In experiments on YAs (Fm-3m), the formation enthalpy is -324 kJ/mol (298 K, thermochemical tables). When rock-salt YAs (Fm-3m) is calculated with HSE06 hybrid DFT, the formation energy per atom is -1.77 eV/atom.
We ran DFT (PBE) on Ru2P (ruthenium phosphide) (Pnma, No. 62) and found that its formation energy per atom is -0.41 eV/atom.
We ran r2SCAN meta-GGA on ZnZrF6 (R-3) and found that its formation energy per atom is -3.48 eV/atom.
When DyRh3PdPb intermetallic (R3m, No. 160) is calculated with r2SCAN meta-GGA, the formation energy per atom is -0.46 eV/atom.
We ran r2SCAN meta-GGA on NbBeSi (P63/mmc) and found that its formation energy per atom is -0.44 eV/atom.
In experiments on Ca2MgSi2O7 (P-421m), the formation enthalpy is -3875.2 kJ/mol (298 K). We ran HSE06 hybrid DFT on Ca2MgSi2O7 (P21/c) and found that its formation energy per atom is -3.07 eV/atom.
When V3H5 (P-3m1) (no spin) is calculated with r2SCAN meta-GGA, the formation energy per atom is -0.19 eV/atom.
When ScV2B6 (scandium vanadium boride) (P6/mmm, No. 191) is calculated with r2SCAN meta-GGA, the formation energy per atom is -0.82 eV/atom.
We ran r2SCAN+D4 on C7H12N2Cl2 (C2/m, No. 12) and found that its formation energy per atom is -0.18 eV/atom.
We ran r2SCAN0 on PbFCl-type SrClF and found that its formation energy per atom is -3.67 eV/atom.
When Rb2As3 (Fmmm) is calculated with r2SCAN+rVV10, the formation energy per atom is -0.54 eV/atom.
We ran r2SCAN meta-GGA on KSn (C2/c) and found that its formation energy per atom is -0.37 eV/atom.
We ran r2SCAN+rVV10 on AuNbI6 (C2/c) and found that its formation energy per atom is -0.37 eV/atom.
We ran DFT (PBE) on MgCr2O7 (magnesium chromium oxide) (P42/m, No. 84) and found that its formation energy per atom is -1.93 eV/atom.
When Li2TcBr6 (lithium technetium bromide) (P312, No. 149) is calculated with r2SCAN+rVV10, the formation energy per atom is -1.07 eV/atom.
When BaLaMnMoO6 (R3, No. 146) is calculated with r2SCAN+U, the formation energy per atom is -2.78 eV/atom.
When Ra2FeWO6 (radium iron tungsten oxide) (I4/mmm, No. 139) is calculated with r2SCAN meta-GGA, the formation energy per atom is -2.56 eV/atom.
When BiBO3 (R-3c, No. 167) is calculated with optB86b-vdW, the formation energy per atom is -1.98 eV/atom.
When MnSiF6 (P-31c) is calculated with r2SCAN+U, the formation energy per atom is -3.28 eV/atom.
We ran r2SCAN meta-GGA on NaBa2ReO6 (Fm-3m) and found that its formation energy per atom is -2.56 eV/atom.
We ran r2SCAN meta-GGA on ThIrPtSi2 (thorium iridium platinum silicide) (P4/nmm, No. 129) and found that its formation energy per atom is -1.21 eV/atom.
When OH2Cl2 (Cm, No. 8) is calculated with rev-vdW-DF2, the formation energy per atom is -0.65 eV/atom.
When LiV2B6 (lithium vanadium boride) (P6/mmm, No. 191) is calculated with DFT (PBE), the formation energy per atom is -0.56 eV/atom.
When VReBr6 (vanadium rhenium bromide) (R3, No. 146) is calculated with r2SCAN+U+rVV10, the formation energy per atom is -0.73 eV/atom.